TiRhCoGe in R3m (+1.6% biaxial strain in the (0001) plane) was studied in HSE06 hybrid DFT, where its largest spin moment on one atom equals 1.780 μB.
Within vdW-DF3-opt1, Y4Hf3Ge3O18 in Cm (remark: doubtful) is found to have a hole mass (harmonic mean over directions) of 1.560 m_e.
PdAuSb2 in P-3m1 (at 2 GPa) was studied in r2SCAN meta-GGA, where its density of states within about 0.2 eV of the Fermi level equals 0.389 states/eV per atom, its mean Fermi velocity equals 8.048 10⁵ m/s, its shear modulus (Hill average) equals 20.07 GPa, its Young's modulus (Hill average) equals 56.78 GPa, its elastic constant C11 equals 137.0 GPa and its elastic constant C12 equals 111.8 GPa.
Within PET-OMAD-S (machine-learned potential), AgInSb in R3m is found to have a lowest optical phonon at the zone centre (negative if imaginary) of 47.40 cm⁻¹.
Within PBEsol+D3, MgCdZnHgTe4 in Pmm2 is found to have a calculated smallest direct gap of 0.714 eV.
Within PET-OMat-S (machine-learned potential), Mg2NbO3 in P-3m1 (remark: without LO-TO splitting) is found to have a highest zone-center phonon frequency of 660 cm⁻¹.
PbHg2ZnSe4 in R3m was studied in PET-OMAD-S (machine-learned potential) (remark: without LO-TO splitting), where its highest zone-center phonon frequency equals 202 cm⁻¹.
Cd2N in Pbcn was studied in r2SCAN meta-GGA, where its formation energy equals 0.51 eV per atom.
Ge2Si3C2 in R3m was studied in GFN1-xTB (tight binding), where its volume equals 16.4 Å³ per atom.
MnFeCoNi in Pmm2 (constrained to the MnFePtNi lattice) was studied in WC, where its density of states within about 0.4 eV of the Fermi level equals 1.390 states/eV per atom, its spin polarisation near the Fermi level equals -17.54 % and its largest spin moment on one atom equals 3.158 μB.
Within HSE06 hybrid DFT, BaVO3 in P2_1/m (constrained to the SrVO3 lattice) is found to have a calculated band gap of 2.40 eV.
Within rVV10, phenanthrene (C14H10) (1.5 GPa) is found to have a volume of 8.7 Å³ per atom. Experimentally, C14H10 (P21) at ambient pressure has a volume of 10.09 Å³/atom (diffraction).
Within optB88-vdW, tetragonal molybdenum monoboride (-4.5% axial strain in the [001] direction) is found to have a density of states within about 0.2 eV of the Fermi level of 0.337 states/eV per atom.
Within r2SCAN meta-GGA, MgSiO3 in Pbca is found to have a volume of 10.4 Å³ per atom. As measured, it has a volume of 10.41 Å³/atom (diffraction).
Within HSE06 hybrid DFT, LiSeAsS in Cm (+0.5% biaxial strain in the (100) plane) is found to have a calculated band gap of 0.91 eV.
Be2AlGaSi2N6 in P1 was studied in r2SCAN meta-GGA, where its formation energy equals -1.31 eV per atom.